## H6KLiNaRh in F-43m
PET-OMAD-S (machine-learned potential) results
average volume per atom: 10.7 Å³ per atom

## NbO4V in C2/c
SevenNet-0 (machine-learned potential) results
average volume per atom: 11.2 Å³ per atom

## Cu2Se4SnZn in Fmm2
DFT-PBEsol results
average volume per atom: 22.7 Å³ per atom
experiment: Cu2Se4SnZn (I-42m): volume = 22.93 Å³/atom (diffraction)

## Hf3NiRu2 in P4/mmm
MACE-MPA-0 (machine-learned potential) results
average volume per atom: 16.7 Å³ per atom

## AlOSc3 in Pmmm
SevenNet-l3i5 (machine-learned potential) results
remark: doubtful: it relaxed to a cell whose proportions differ from the given one's by over 8%
average volume per atom: 17.3 Å³ per atom

## Cu2Ge in P4/nmm
DFT-r2SCAN results
average volume per atom: 13.6 Å³ per atom

## Pt7Sn3 in C2/m
DFT-r2SCAN results
average volume per atom: 16.9 Å³ per atom

## BGa2N2P in Imm2
r2SCAN+rVV10 results
average volume per atom: 11.5 Å³ per atom

## Cd8O2S3SeTe2 in Pmm2
DFT-r2SCAN results
average volume per atom: 25.4 Å³ per atom

## AgInSe2 in R3m
DFT-PBEsol results
average volume per atom: 27.4 Å³ per atom
experiment: AgInSe2 (I-42d): volume = 27.00 Å³/atom (diffraction)

## CaAg4Zn2 in I4/mmm
PET-OMat-S (machine-learned potential) results
average volume per atom: 19.0 Å³ per atom

## B8La in P6/mmm
MACE-MPA-0 (machine-learned potential) results
average volume per atom: 14.6 Å³ per atom